Computed values

TaRu3 (space group Pm-3m), neutral Ru-on-Ta antisite, 32-atom cell / GGA-PBE / average outward relaxation of the first-neighbor shell around the defect -0.057 Å / maximum atomic displacement in the host lattice 0.057 Å
ZrTi2TaVN5 (space group Imm2) / AM05 / total magnetic moment per atom 0.00 Bohr magnetons per atom
ZnTiSb2 (space group R3m) / r2SCAN+rVV10 (remark: doubtful: it includes the strain energy of another functional's geometry) / formation energy per atom -0.06 eV per atom
FeCo5 (space group P-6m2), (11-20) surface, 6.1 Å film / GGA-PBEsol / total magnetic moment per atom 1.89 Bohr magnetons per atom
Si5C2Ge3 (space group Cm) / r²SCAN / electronic density of states near the Fermi level (within about 0.4 eV) 0.065 states/eV per atom
LiNbO3-type MgSiO3, neutral Si monovacancy, 40-atom cell, chemical potentials of the pure elements / SevenNet-0+D3(BJ) (machine-learned potential) / E_f 12.52 eV
PbWS4 (space group I4_1/a), (001) facet, 15.5 Å thin film / DFT-LDA / calculated bandgap 0.70 eV
tetragonal CsO2 (space group I4/mmm) / GGA-PBE / volume per atom 24.0 Å3/atom [experiment: volume 24.55 Å³/atom (diffraction)]
Ni3Sn4 (space group C2/m), (001) surface, 14.9 Å film / DFT-LDA / surface energy per unit area 1.17 J m⁻²
Ag2PdSn (space group Pmmn), (100) facet, 4.6 Å thin film / PET-MAD-S 1.6 (machine-learned potential) / surface energy per unit area 0.82 J m⁻²
WSBr (space group F-43m), (001) surface, 5.0 Å film / PW91 / VBM depth below vacuum 4.47 eV
2H-SiC (space group P63mc) / HSE06@PBE / calculated bandgap 3.22 eV [experiment: band gap 3.2 eV (2H)]
TaCu (space group R-3m) / GGA-PBEsol / volume per atom 14.9 Å3/atom
Zr3TiO8 (space group I-42m), neutral Li interstitial, 24-atom cell / GGA-PBEsol (remark: doubtful: the moment doesn't fit the electron count, so bands are partly filled on this k-mesh) / total magnetization of the cell 0.559 μ_B / maximum atom-resolved spin moment 0.259 μ_B
GaAlAsSb (space group R3m), neutral Al-on-Ga antisite defect, 28-atom cell, chemical potentials of the pure elements / LAK (remark: doubtful: it includes the strain energy of another functional's geometry) / E_f -0.13 eV
Y2Lu2S5O (space group C2) / MACE-MPA-0 (machine-learned potential) / volume per atom 22.5 Å3/atom
PtNiGeSi (space group P21/m), (010) surface, 7.1 Å film / GGA-PBEsol / electronic density of states near the Fermi level (within about 0.2 eV) 0.534 states/eV per atom
NiAs-type SnCu (space group P63/mmc) / PET-MAD-S 1.6 (machine-learned potential) / volume per atom 18.7 Å3/atom [experiment: volume 19.33 Å³/atom (diffraction)]
β-GaS (space group P6_3/mmc), 2D sheet, layer number N = 1 / r2SCAN+D3(BJ) / average nearest-neighbor distance ⟨dNN⟩ 2.327 Å / out-of-plane distance between the outermost atoms 4.582 Å / lattice parameter along the a axis 3.578 Å
GeSi3 (space group R3m), neutral F in an interstitial position, in the silicon-rich limit, using a cell of 32 atoms / r²SCAN (remark: doubtful: it includes the strain energy of another functional's geometry) / E_f -1.34 eV
Hf3WO8 (space group Cmmm), (010) facet, 10.4 Å thin film / GGA-PBE / WF 3.31 eV
rock-salt RbH, (110) facet, 8.4 Å thin film / TPSS / VBM depth below vacuum 3.27 eV
ZrTiGe2Si2 (space group F222) / PET-OMat-S (machine-learned potential) / volume per atom 16.4 Å3/atom
Pb2SSe (space group P4/nmm), neutral Pb-on-Se antisite defect, 32-atom cell, chemical potentials of the pure elements / SCAN (remark: doubtful: it includes the strain energy of another functional's geometry) / E_f 2.83 eV
NbTaSi2 (space group Amm2), (010) surface, 4.9 Å film / RPBE / electronic density of states near the Fermi level (within about 0.2 eV) 0.708 states/eV per atom
Sb2Se3 (space group Pnma) / PBE+D3(BJ) (remark: doubtful) / me* 0.50 m_e [experiment: electron mass 2.2 m_e]
InGa3Te2SeS (space group Cm) / DFT-LDA (remark: doubtful: it includes the strain energy of another functional's geometry) / ΔH_mix relative to In4Te2SeS (Cm) and Ga4Te2SeS (Cm) 31.73 meV per atom
Ta6AlSiC4 (space group P-6m2), neutral Ta monovacancy (site 3 of 3), 48-atom cell, chemical potentials of the pure elements / r2SCAN+rVV10 (remark: doubtful: it includes the strain energy of another functional's geometry) / E_f 4.16 eV
Ga2TeSe (space group R3m) / DFT-LDA (remark: doubtful: it includes the strain energy of another functional's geometry) / formation energy per atom -0.41 eV per atom
zinc-blende GaAs (space group F-43m) / GGA-PBEsol / volume per atom 22.7 Å3/atom [experiment: volume 22.59 Å³/atom (diffraction)]
L12 TaIr3 (space group Pm-3m), neutral Ta vacancy, 32-atom cell / GGA-PBEsol / electronic density of states near the Fermi level (within about 0.4 eV) 0.638 states/eV per atom
HfZr2SnSe8 (space group C2/m), 2D sheet, layer number N = 1 / DFT-LDA (remark: doubtful: it includes the strain energy of another functional's geometry) / formation energy per atom -1.03 eV per atom